At the WC level, a lithium-for-zinc substitution (site 3 of 3) in monoclinic Zn3MgS3Te (space group #6) (Li doping level: 16.7%) (remark: doubtful) shows a theoretical widest gap near the Fermi level of 0.823 eV.
At the r2SCAN level, a tantalum-for-vanadium substitution in palmierite-type V2Sr3O8 (substituted fraction x = 1/4) shows a theoretical widest gap near the Fermi level of 4.082 eV and a theoretical gap between filled and empty levels of 4.082 eV. When undoped V2Sr3O8 (rhombohedral, R-3m) is measured, the optical gap is 3.85 eV (fundamental absorption boundary, optical absorption).
At the TASK level, a chlorine-for-sulfur substitution (site 1 of 4) in monoclinic HgAgPS4 (space group #7) (substituted fraction x = 1/16) shows a theoretical widest gap near the Fermi level of 1.689 eV and a theoretical gap between filled and empty levels of 0.000 eV. Experiment gives undoped HgAgPS4 (Pc) a band gap of 2.63 eV (optical band gap).
At the mBEEF level, a tin-for-gallium substitution (site 2 of 2) in trigonal ordered Ga0.25Al0.75As (space group #156) (Sn doping level: 12.5%) shows a theoretical widest gap near the Fermi level of 1.067 eV and a theoretical gap between filled and empty levels of 0.000 eV. Measurements on undoped Ga0.25Al0.75As (alloy, F-43m) find a band gap of 2.0 eV (300 K, indirect, Schottky barrier photoresponse).
According to PBEsol+SOC, orthorhombic magnesium zirconium titanium oxide (MgZrTiO5) (space group #36) has a theoretical widest gap near the Fermi level of 3.337 eV and a theoretical gap between filled and empty levels of 3.337 eV.
According to HSE06, monoclinic indium gallium arsenide (In6GaAs7) (space group #8) has a theoretical widest gap near the Fermi level of 0.333 eV and a theoretical gap between filled and empty levels of 0.333 eV.
According to OFR2, hexagonal CdRbCO3F (space group #188) has a theoretical widest gap near the Fermi level of 3.146 eV and a theoretical gap between filled and empty levels of 3.146 eV. Experiment gives it a band gap of 5.05 eV (powder, 295 K, UV-vis diffuse reflectance).
At the M05-2X level, a manganese-for-aluminum substitution (site 1 of 2) in monoclinic strontium aluminum oxide (SrAl4O7) (space group #15) (substituted fraction x = 1/8) shows a theoretical widest gap near the Fermi level of 7.700 eV, a theoretical gap between filled and empty levels of 7.700 eV, a net spin moment of the cell of 4 μB and a largest spin moment on one atom of 3.704 μB. When SrAl4O7 (C2/c) is measured, the optical gap is 5.11 eV (powder, doped with 15% Dy3+, combustion synthesis, UV absorption).
At the HSE06 level, a neutral Sb interstitial in In4Al2P5Sb (space group P1) (48-atom cell) shows a theoretical widest gap near the Fermi level of 0.707 eV and a theoretical gap between filled and empty levels of 0.000 eV.
At the HSE06+D3(BJ) level, monoclinic mercury zinc sulfide (Hg2ZnS3) (space group #5) shows a theoretical widest gap near the Fermi level of 2.456 eV and a theoretical gap between filled and empty levels of 2.456 eV.
According to RS-DDH, beta-MgMoO4 (space group C2/m) has a theoretical widest gap near the Fermi level of 6.753 eV and a theoretical gap between filled and empty levels of 6.753 eV. Experiment gives it an optical gap of 4.97 eV (the energy at which the edge's Urbach tails converge, from 100 to 500 K, by optical absorption, on a single crystal).
At the HSE06 level, a germanium-for-silicon substitution in monoclinic InMgSiN3 (space group #9) (substituted fraction x = 1/8) shows a theoretical widest gap near the Fermi level of 3.226 eV and a theoretical gap between filled and empty levels of 3.226 eV.
According to HSE06, a neutral arsenic self-interstitial in triclinic Al2In2AsSb3 (space group #1) (simulation box of 32 atoms) has a theoretical widest gap near the Fermi level of 0.624 eV, a theoretical gap between filled and empty levels of 0.624 eV, a net spin moment of the cell of 1 μB and a largest spin moment on one atom of 0.253 μB.
At the vdW-DF3-opt2 level, Br substituting for P in chalcopyrite CdSnP2 (space group I-42d) (1 in 16) shows a theoretical widest gap near the Fermi level of 0.225 eV and a theoretical gap between filled and empty levels of 0.225 eV. Experimentally, undoped CdSnP2 (I-42d) has a band gap of 1.2 eV.
According to HSEsol, F substituting for O (site 4 of 12) in BaPdI4O12 (space group P1) (8.33% F) has a theoretical widest gap near the Fermi level of 1.703 eV, a theoretical gap between filled and empty levels of 1.703 eV, a net spin moment of the cell of 1 μB and a largest spin moment on one atom of 0.478 μB. As measured, undoped BaPdI4O12 (P1) has a band gap of 1.97 eV (UV-vis diffuse reflectance).
At the N12 level, tetragonal titanium vanadium molybdenum oxide (TiVMo2O10) (space group #75) shows a theoretical widest gap near the Fermi level of 1.263 eV and a theoretical gap between filled and empty levels of 0.358 eV.